Calculations on InGa3P3As [R3m, No. 160] with r²SCAN yield a lattice constant a of 3.963 Å and a cell parameter along the c axis of 39.14 Å. Calculations on Cu2MnGeTe4 [Fmm2] with r²SCAN yield a lattice constant a of 8.636 Å, a b-axis lattice constant of 8.638 Å, a cell parameter along the c axis of 11.95 Å, a density of 5.699 g cm⁻³, an average nearest-neighbor distance ⟨dNN⟩ of 2.597 Å and an average distance from Mn to its 4 nearest neighbors of 2.737 Å. Calculations on Ag_Zn in Mg2Cd2ZnS5 [Cm, No. 8] (1 in 5) with HSE yield a lattice constant a of 13.43 Å, a b-axis lattice constant of 4.067 Å, a cell parameter along the c axis of 9.887 Å, a mean dopant–neighbour distance over the 4 closest atoms of 2.506 Å and a volume change per atom of 0.572 %. Calculations on Cu3Ga [Pmmn, No. 59] with r²SCAN yield a lattice constant a of 4.203 Å, a b-axis lattice constant of 5.158 Å, a cell parameter along the c axis of 4.483 Å, a density of 8.897 g cm⁻³, an average nearest-neighbor distance ⟨dNN⟩ of 2.573 Å and an average distance from Ga to its 12 nearest neighbors of 2.581 Å. With GGA-PBEsol, we obtain for Co_Ni in Ca2Rh3Ni [R-3m, No. 166] (1 in 4) a lattice constant a of 5.276 Å, a cell parameter along the c axis of 12.38 Å, a mean dopant–neighbour distance over the 6 closest atoms of 2.546 Å and a volume change per atom of 0.040 %. Calculations on Bi_Mg in pyrite-type magnesium dioxide (1 in 16) with HSE yield a lattice constant a of 4.897 Å, a mean dopant–neighbour distance over the 6 closest atoms of 2.337 Å and a volume change per atom of 3.978 %. Calculations on Ag substituting for Cu in CuAu-ordered CuInS2 [P-4m2] (12.5% Ag) with HSE yield a lattice constant a of 3.964 Å, a cell parameter along the c axis of 5.571 Å, a mean dopant–neighbour distance over the 4 closest atoms of 2.536 Å and a volume change per atom of 1.682 %. Calculations on P substituting for C (site 3 of 3) in Hf4NbC5 [R-3m] (1 in 20) with r²SCAN yield a lattice constant a of 3.280 Å, a cell parameter along the c axis of 40.19 Å, a mean dopant–neighbour distance over the 6 closest atoms of 2.434 Å and a volume change per atom of 2.155 %. Calculations on Pt_Sn in stannite Cu2HgSnSe4 (1 in 4) with r²SCAN yield a lattice constant a of 5.848 Å, a mean dopant–neighbour distance over the 4 closest atoms of 2.430 Å and a volume change per atom of -1.851 %. With r²SCAN, we obtain for N_C (next to 3 Ta and 3 V) in TaVCrC2 [R3m, No. 160] (1 in 14) a lattice constant a of 2.984 Å, a cell parameter along the c axis of 20.67 Å, a mean dopant–neighbour distance over the 6 closest atoms of 2.124 Å and a volume change per atom of -0.277 %. With HSE, we obtain for BaZrNb2O8 [P-3m1, No. 164] a lattice constant a of 5.897 Å, a cell parameter along the c axis of 7.261 Å, a density of 4.119 g cm⁻³, an average nearest-neighbor distance ⟨dNN⟩ of 1.927 Å and a shortest interatomic distance d_min of 1.759 Å. With r²SCAN, we obtain for Zn_Ti in A15 Ti3Ir (4.17% Zn) a lattice constant a of 4.987 Å, a mean dopant–neighbour distance over the 14 closest atoms of 2.885 Å and a volume change per atom of -0.544 %. With r²SCAN, we obtain for Hg_Ag in MgSc4AgZn2 [R-3m, No. 166] (25% Hg) a lattice constant a of 4.831 Å, a cell parameter along the c axis of 23.72 Å, a mean dopant–neighbour distance over the 8 closest atoms of 2.941 Å and a volume change per atom of 0.526 %. Calculations on In3AsSb2 [Cm, No. 8] with GGA-PBEsol yield a lattice constant a of 6.119 Å, a b-axis lattice constant of 5.853 Å and a cell parameter along the c axis of 17.38 Å. With r²SCAN, we obtain for S substituting for Se (site 3 of 3) in Cu3PSe4 [Pmn21] (1 in 16) a lattice constant a of 7.637 Å, a b-axis lattice constant of 6.647 Å, a cell parameter along the c axis of 6.359 Å, a mean dopant–neighbour distance over the 4 closest atoms of 2.246 Å and a volume change per atom of -1.078 %. With r²SCAN, we obtain for As_Te (next to 3 Hg and 1 Zn) in Hg3ZnTe4 [Amm2, No. 38] (12.5% As) a lattice constant a of 4.510 Å, a b-axis lattice constant of 9.002 Å, a cell parameter along the c axis of 12.79 Å, a mean dopant–neighbour distance over the 4 closest atoms of 2.537 Å and a volume change per atom of -3.629 %. With r²SCAN, we obtain for BaMgIn3 [I4mm, No. 107] a lattice constant a of 4.848 Å and a cell parameter along the c axis of 12.58 Å. With r²SCAN, we obtain for LiSb3O8 [P21/c] a lattice constant a of 5.624 Å, a b-axis lattice constant of 4.720 Å and a cell parameter along the c axis of 10.30 Å. Measurements on it find a = 5.602 Å (powder, X-ray diffraction, on the paper's own axes). Calculations on Sn_As in Cs2Al2As2O9 [P-1, No. 2] (1 in 8) with HSE yield a lattice constant a of 5.126 Å, a b-axis lattice constant of 7.348 Å, a cell parameter along the c axis of 8.321 Å, a mean dopant–neighbour distance over the 4 closest atoms of 1.942 Å and a volume change per atom of 1.424 %. Calculations on L12 TiCo3 [Pm-3m, No. 221] with GGA-PBEsol (remark: doubtful: the k-mesh, or the interpolation on it, may be too coarse) yield a lattice constant a of 3.548 Å. Experimentally, it has a = 3.613 Å (cubic). With GGA-PBEsol, we obtain for Ni_Pt (site 3 of 3) in Sr2CaPt4Ga3 [C222, No. 21] (1 in 12) a lattice constant a of 6.019 Å, a b-axis lattice constant of 5.983 Å, a cell parameter along the c axis of 11.27 Å, a mean dopant–neighbour distance over the 5 closest atoms of 2.619 Å and a volume change per atom of -0.841 %. Calculations on Mn4CrSe8 [R-3m, No. 166] with GGA-PBEsol yield a lattice constant a of 7.036 Å and a cell parameter along the c axis of 17.97 Å. Calculations on Sc4RhCu2Ga [R-3m] with r²SCAN yield a lattice constant a of 4.606 Å, a cell parameter along the c axis of 22.62 Å, a density of 5.749 g cm⁻³, an average nearest-neighbor distance ⟨dNN⟩ of 2.778 Å and a shortest interatomic distance d_min of 2.742 Å. With GGA-PBEsol, we obtain for Cd4SSeTe2 [Pmm2] a lattice constant a of 4.411 Å, a b-axis lattice constant of 8.831 Å and a cell parameter along the c axis of 6.197 Å. With r²SCAN, we obtain for Ga substituting for B in Mg3BN3 [P4/mmm] (1 in 8) a lattice constant a of 3.087 Å, a cell parameter along the c axis of 7.972 Å, a mean dopant–neighbour distance over the 2 closest atoms of 1.732 Å and a volume change per atom of 1.761 %. Calculations on Bi_Ge (site 1 of 4) in Ge2Si [P-3m1, No. 164] (1 in 24) with r²SCAN yield a lattice constant a of 3.987 Å, a cell parameter along the c axis of 19.42 Å, a mean dopant–neighbour distance over the 4 closest atoms of 2.667 Å and a volume change per atom of 2.264 %. Calculations on Ti2S2SeTe [Pm] with r2SCAN+D3(BJ) yield a lattice constant a of 6.039 Å, a b-axis lattice constant of 3.380 Å, a cell parameter along the c axis of 6.882 Å, a density of 4.566 g cm⁻³, an average nearest-neighbor distance ⟨dNN⟩ of 2.482 Å and an average distance from Ti to its 6 nearest neighbors of 2.557 Å. With r²SCAN, we obtain for B_S (site 2 of 2) in Y4CSeS2 [P2/m, No. 10] (1 in 8) a lattice constant a of 6.718 Å, a b-axis lattice constant of 3.866 Å, a cell parameter along the c axis of 6.792 Å, a mean dopant–neighbour distance over the 6 closest atoms of 2.710 Å and a volume change per atom of -0.298 %. Calculations on Cd_Sc in ScMnAsO [P4/nmm, No. 129] (1 in 8) with GGA-PBEsol yield a lattice constant a of 3.713 Å, a cell parameter along the c axis of 8.101 Å, a mean dopant–neighbour distance over the 4 closest atoms of 2.419 Å and a volume change per atom of 2.104 %. With r²SCAN, we obtain for Pb_Si (9-fold site) in BaRh6Si4 [P-6m2, No. 187] (1 in 12) a lattice constant a of 7.176 Å, a cell parameter along the c axis of 3.840 Å, a mean dopant–neighbour distance over the 9 closest atoms of 2.655 Å and a volume change per atom of 3.125 %. Calculations on Ti5O [C2/c, No. 15] with r²SCAN yield a lattice constant a of 9.903 Å, a b-axis lattice constant of 5.098 Å and a cell parameter along the c axis of 7.579 Å. Calculations on N substituting for H in CeIrAlH2 [P63/mmc] (1 in 12) with GGA-PBEsol yield a lattice constant a of 4.335 Å, a cell parameter along the c axis of 8.132 Å, a mean shortest interatomic distance from the doping site of 1.938 Å and a volume change per atom of 1.144 %.